Simulation summary

Formula, Space group, observed, Theory, Mean atomic volume [Å^3/atom]
CoPtW2P4, P-3m1, -, DFT-HSE06, 13.9
δ-AuSn, P63/mmc, volume 22.35 Å³/atom (diffraction), WC, 23.0